Calculated properties

At the an optimally tuned hybrid with spin-orbit coupling level, In₃O₄F in C2/m, No. 12 shows a computed band gap of 2.83 eV.

When FeCo (Pm-3m) is measured, the volume is 11.66 Å³/atom (diffraction). At the r²SCAN level, FeCo in P4/nmm shows a volume of 11.4 Å³/atom.

At the r²SCAN level, LiAgO₂ in C2/m, No. 12 shows a density of 5.64 g/cm³, an energy above competing phases of 44 meV/atom and a cohesive energy of 3.39 eV/atom.

According to r²SCAN, HgRu₂O₆ in P-31m, No. 162 has a density of 7.41 g/cm³, an energy above competing phases of 35 meV/atom and a cohesive energy of 4.23 eV/atom.

According to r²SCAN, Re₃OsN in P-6m2, No. 187 has a computed band gap of 0.00 eV.

According to r2SCAN+U, CrWI₂Cl₄ in P-1, No. 2 has a computed band gap of 1.51 eV.

At the r²SCAN level, PbGeF8 in I41/amd shows a formation energy of -2.29 eV/atom.

According to r²SCAN, RbSbTe₂ in R-3m, No. 166 has a computed least direct gap of 1.39 eV.

At the a fit to the RPA's screening (on r2SCAN's bands) level, ordered Ba₂Cd₀.₅Zn₀.₅P₂ in P2₁, No. 4 shows an inverse range of the screening of 1.19 Å⁻¹.

When HfSiO4 (I41/amd) is measured, the Young's modulus is 297 GPa (powder, nanoindentation). At the GGA-PBE level, zircon-type HfSiO₄ shows a shear modulus of 103 GPa and a Young's modulus of 267 GPa.

At the r2SCAN+U fit to orders, Monte Carlo level, Fe3VO6 in R-3 (transition: Curie) shows a Curie temperature by the fit to orders of 692 K.

According to r²SCAN, La₁₂Ru₂Ag₅ in Immm, No. 71 has a density of 6.97 g/cm³, an energy above competing phases of 48 meV/atom, a cohesive energy of 4.12 eV/atom and a states at Fermi level of 0.80 per eV per atom.

According to r²SCAN, Ca₂Zn₂SnN₄ in R-3m, No. 166 has a density of 5.64 g/cm³, an energy above competing phases of 10 meV/atom and a cohesive energy of 3.84 eV/atom.

Experimentally, La2NiMnO6 (double perovskite) has a Curie-Weiss temperature of 274 K (ceramic, Curie-Weiss fit). At the r2SCAN+U fit to orders level, rhombohedral double perovskite La₂NiMnO₆ shows a magnon bandwidth by the fit to orders of 184 meV, a Curie-Weiss temperature by the fit to orders of 340 K and a spin-wave stiffness by the fit to orders of 152 meV Å².

At the r2SCAN+rVV10 level, Ni₅Zr₃Te₆ in P3, No. 143 shows a net magnetic moment of 0.00 μB/atom.

According to r²SCAN, RaMn(CO₃)F₂ in P6₃/m, No. 176 has a volume of 13.5 Å³/atom.